At the LDA level, Sc₄TiN₄P [Cm] (-4.5% biaxial strain in the (100) plane, other dimensions held) shows a DOS near EF (about ±0.2 eV) of 0.202 states/eV per atom.
According to rev-vdW-DF2, WMoP₂Br₂ [P-6m2] (at 1 GPa) has a DOS near EF (about ±0.2 eV) of 0.958 states/eV per atom.
According to LDA (VWN)+SOC, α-LiBi (+2.4% uniaxial strain along [100], other dimensions held) has a DOS near EF (about ±0.2 eV) of 0.344 states/eV per atom and a Fermi-surface average of vF of 11.00 10⁵ m/s.
At the PBEsol level, V₂RuFe [P4/mmm] shows a DOS near EF (about ±0.2 eV) of 1.233 states/eV per atom, a DOS spin polarization near EF of 44.59 % and a maximum site-projected spin moment of 1.274 Bohr magnetons.
According to PBE, rutile NbO₂ [P4₂/mnm] has a DOS near EF (about ±0.2 eV) of 0.501 states/eV per atom.
According to r2SCAN, WNi [P4/mmm] (-3.6% biaxial strain in the (001) plane, other dimensions held) has a DOS near EF (about ±0.2 eV) of 0.929 states/eV per atom and a Fermi-surface average of vF of 4.232 10⁵ m/s.
According to WC, NaSb [P4/mmm] has a DOS near EF (about ±0.2 eV) of 0.306 states/eV per atom and a Fermi-surface average of vF of 11.72 10⁵ m/s.
According to PBE, a 2D slab of TiSnSe₄ (+3.2% biaxial strain in its plane) (remark: doubtful) has a DOS near EF (about ±0.2 eV) of 0.233 states/eV per atom.
According to PBEsol, a sheet of ZrSnSe4 (+2% biaxial strain in its plane) has a DOS near EF (about ±0.2 eV) of 0.205 states/eV per atom, an energy difference ΔE with respect to the unstrained lattice of 6.560 meV per atom and a mean in-plane stress (σxx + σyy)/2 (negative in compression) of 1.308 N/m.
At the PBEsol level, Sr₂MnMoO₆ [Fm-3m] (at 4.5 GPa) (remark: doubtful) shows a DOS near EF (about ±0.2 eV) of 0.305 states/eV per atom, a DOS spin polarization near EF of -35.79 % and a maximum site-projected spin moment of 2.427 Bohr magnetons. Measurements on Sr2MnMoO6 (P21/c) at ambient pressure find an ordered moment of 4.17 μB (for Mn, 1.8 K, neutron powder diffraction).
According to LDA (VWN), ReSTe [P-6m2] (at 8 GPa) has a DOS near EF (about ±0.2 eV) of 0.780 states/eV per atom.
According to PBE, PbSiGe2 [P3m1] (-3% biaxial strain in the (11-20) plane) has a DOS near EF (about ±0.2 eV) of 0.168 states/eV per atom, an energy difference ΔE with respect to the unstrained lattice of 14.88 meV per atom and a ⟨σ∥⟩ (tension positive) of -3.008 GPa.
At the r2SCAN level, MnP-type RhGe (+2.4% uniaxial strain along [100]) shows a DOS near EF (about ±0.2 eV) of 0.433 states/eV per atom, an energy difference ΔE with respect to the unstrained lattice of 5.351 meV per atom and an axial stress under uniaxial loading (tensile positive) of 4.767 GPa.
At the PBEsol level, Ge₃C [P3m1] shows a DOS near EF (about ±0.2 eV) of 0.221 states/eV per atom, a Fermi-surface average of vF of 4.611 10⁵ m/s, a Hill shear modulus of 48.46 GPa, a modulus of elasticity (Hill average) of 124.2 GPa, an elastic stiffness c11 of 142.1 GPa and an elastic stiffness c12 of 65.89 GPa.
According to PBE, Ag₂Cu₂Al [Immm] (+1.2% biaxial strain in the (100) plane) has a DOS near EF (about ±0.2 eV) of 0.279 states/eV per atom, an energy difference ΔE with respect to the unstrained lattice of 1.682 meV per atom and a ⟨σ∥⟩ (tension positive) of 1.557 GPa.
At the PBEsol level, Sn₂GePb [Pmm2] (+3.6% shear strain between [010] and [001]) shows a DOS near EF (about ±0.2 eV) of 0.149 states/eV per atom, an energy difference ΔE with respect to the unstrained lattice of 3.549 meV per atom and a σ_shear of 0.896 GPa.
According to PBE, Ti₄CN₃ [Cmmm] (+1.6% biaxial strain in the (010) plane) has a DOS near EF (about ±0.2 eV) of 0.370 states/eV per atom.
According to r2SCAN, B20 PtAl [P2₁3] (at 4 GPa) (remark: doubtful) has a DOS near EF (about ±0.2 eV) of 0.149 states/eV per atom.
According to PBEsol, IrCo [P6₃/mmc] (remark: not the ground state) has a DOS near EF (about ±0.2 eV) of 1.389 states/eV per atom, a Fermi-surface average of vF of 3.090 10⁵ m/s, a DOS spin polarization near EF of -17.33 % and a maximum site-projected spin moment of 1.738 Bohr magnetons.
At the PBE+D3(BJ) level, SbNbTe4 [P-6m2] (at 2 GPa) shows a DOS near EF (about ±0.2 eV) of 0.845 states/eV per atom.
According to RPBE, a 2D slab of TaWTe₄ has a DOS near EF (about ±0.2 eV) of 0.649 states/eV per atom.
At the PBEsol level, Zr₂FeCo₃ [R-3m] shows a DOS near EF (about ±0.2 eV) of 1.091 states/eV per atom, a DOS spin polarization near EF of -34.16 % and a maximum site-projected spin moment of 1.965 Bohr magnetons.
At the LDA level, NbTiO₄ [P4/mmm] (+1.6% uniaxial strain along [001], other dimensions held) shows a DOS near EF (about ±0.2 eV) of 0.718 states/eV per atom, a DOS spin polarization near EF of 69.90 % and a maximum site-projected spin moment of 0.445 Bohr magnetons.
At the LAK level, Pd₆GeSi₂ [P-62m] (+1% uniaxial strain along [11-20]) shows a DOS near EF (about ±0.2 eV) of 0.241 states/eV per atom.
At the PBE level, HfIn₃N₄ [Pm-3m] (on the lattice of HfTi3N4) shows a DOS near EF (about ±0.2 eV) of 0.217 states/eV per atom.
According to AM05, Ru₂Si [P6₃/mmc] has a DOS near EF (about ±0.2 eV) of 1.412 states/eV per atom and a maximum site-projected spin moment of 0.000 Bohr magnetons.
At the PBEsol level, MnPtCo₆ [P4/mmm] (+3.38% shear strain between [001] and [100]) (remark: not the ground state; doubtful) shows a DOS near EF (about ±0.2 eV) of 1.535 states/eV per atom, a DOS spin polarization near EF of -22.00 % and an energy difference ΔE with respect to the unstrained lattice of 5.696 meV per atom.
At the rev-vdW-DF2 level, WPtSe₄ [P3m1] shows a DOS near EF (about ±0.2 eV) of 0.187 states/eV per atom.
At the PBE+D3(BJ) level, TlAlAs₂ [P4/mmm] (at 4.5 GPa) (remark: doubtful) shows a DOS near EF (about ±0.2 eV) of 0.354 states/eV per atom.
According to revPBE, V₃Mn₃Sn₂ [P-6m2] (+1.6% biaxial strain in the (0001) plane) has a DOS near EF (about ±0.2 eV) of 0.823 states/eV per atom, a DOS spin polarization near EF of 21.64 % and a maximum site-projected spin moment of 1.348 Bohr magnetons.
According to RPBE, InAuPdSn [F-43m] has a DOS near EF (about ±0.2 eV) of 0.520 states/eV per atom and a Fermi-surface average of vF of 7.457 10⁵ m/s.
At the TPSS level, WNbO₄ [Cmmm] (at 10 GPa) shows a DOS near EF (about ±0.2 eV) of 0.464 states/eV per atom.